Computed values

1. ZrTiN2 in R-3m, neutral Ti-on-Zr antisite, 32-atom cell, from the pure elements: PBE formation enthalpy 0.13 eV
2. Cd3SeTe2 in I-4m2, (100) slab, 4.5 Å film: HSE06 computed band gap Eg 2.62 eV
3. TiGeSi, (010) film, about 9 Å thick (on the ordered crystal's own axes), with Pd for the outermost Ge: WC electron work function 4.29 eV
4. ilmenite-type zinc metatitanate, (0001) slab, 9.2 Å film: PBEsol surface formation energy 0.64 J/m²
5. WSeTe in P63mc, sheet, 3 layers: r2SCAN computed Eg^dir 0.212 eV
6. AsB3N2 in C2/m, (100) slab, 16.2 Å film: PBE density of states within about 0.2 eV of the Fermi energy 0.130 states/eV per atom
7. monoclinic AlGaO3: HSEsol computed widest DOS gap near the Fermi level EF 4.855 eV, computed energy of the lowest unoccupied state relative to the highest occupied state 4.855 eV; vs experimental value: AlGaO3 (alloy, R-3c): band gap 6.45 eV (film, XPS energy-loss onset)
8. IrZr2 in I4/mcm, (101) slab, 6.4 Å film: r2SCAN average nearest-neighbor distance 2.665 Å, slab thickness d between the centres of the outermost atoms 4.787 Å, min. internuclear distance 2.625 Å
9. gallium nitride, film with its surfaces parallel to the (110) planes, about 10 Å thick, with Sc for the outermost Ga: PBEsol CBM depth below vacuum 2.03 eV
10. AgAu4 in Immm, (001) slab, 7.4 Å film: PBEsol density of states within about 0.2 eV of the Fermi energy 0.295 states/eV per atom
11. silicon carbide in Pmma, (100) slab, 6.0 Å film: r2SCAN average nearest-neighbor distance 1.743 Å, slab thickness d between the centres of the outermost atoms 4.628 Å, min. internuclear distance 1.576 Å
12. C2PTa in R3m, (11-20) slab, 15.2 Å film: PET-OMAD-S (machine-learned potential) (remark: doubtful: the cells may differ in a second way, such as a distortion that only some of them made, so their differences needn't come from the stated change) surface formation energy 1.61 J/m²